Calculated properties

CuNi2Al3 [P4/mmm] / r²SCAN / lowest optical phonon frequency at Γ (imaginary shown as negative) 133.5 cm⁻¹
MgLa3Y2 [P4/mmm], +1.5% uniaxial strain along [110] / r²SCAN (remark: doubtful: it relaxed to a cell whose proportions differ from the given one's by over 8%) / lowest optical phonon frequency at Γ (imaginary shown as negative) 46.87 cm⁻¹
InGa3P4 [Amm2] / r²SCAN / lowest optical phonon frequency at Γ (imaginary shown as negative) 63.80 cm⁻¹ / mean κ_lat (T = 300 K) 48.84 W/mK / directionally averaged lattice thermal conductivity at 300 K without isotope scattering 50.69 W/mK
ε-In2S3, (10-10) in-plane biaxial strain of -0.5% / r²SCAN / lowest optical phonon frequency at Γ (imaginary shown as negative) 65.42 cm⁻¹
chalcopyrite CdSiP2 / r²SCAN / lowest optical phonon frequency at Γ (imaginary shown as negative) 69.37 cm⁻¹ / mean κ_lat (T = 300 K) 12.87 W/mK / κ_lat ⊥ c at 300 K 13.21 W/mK / phonon thermal conductivity along the c-axis at 300 K 12.18 W/mK / directionally averaged lattice thermal conductivity at 300 K without isotope scattering 13.25 W/mK [lab value: thermal conductivity = 13.6 W/(m K) (chalcopyrite, single crystal), thermal conductivity = 13.6 W/(m K) (295 K)]
NiCu [R-3m, rhombohedral] / r²SCAN / lowest optical phonon frequency at Γ (imaginary shown as negative) 92.72 cm⁻¹
RaBaSe2 [R-3m, rhombohedral] / r²SCAN / lowest optical phonon frequency at Γ (imaginary shown as negative) 62.22 cm⁻¹
Sc2InGaN4 [R3m, rhombohedral] / r²SCAN / lowest optical phonon frequency at Γ (imaginary shown as negative) 103.7 cm⁻¹ / mean electronic dielectric constant ε_∞ 8.590 / directionally averaged long-wavelength refractive index 2.931
Zr2IrCo3 [R-3m, rhombohedral] / GGA-PBEsol / lowest optical phonon frequency at Γ (imaginary shown as negative) 61.73 cm⁻¹
NiCuSb2 [P-3m1, trigonal], (11-20) in-plane biaxial strain of +2% / GGA-PBEsol / lowest optical phonon frequency at Γ (imaginary shown as negative) 108.8 cm⁻¹
BeAuVO4 [I-4] / r2SCAN+D3(BJ) / lowest optical phonon frequency at Γ (imaginary shown as negative) -67.68 cm⁻¹
Cr2CSn [P63/mmc, hexagonal], keeping the V2CSn lattice / SevenNet-0 (machine-learned potential) / lowest optical phonon frequency at Γ (imaginary shown as negative) 55.64 cm⁻¹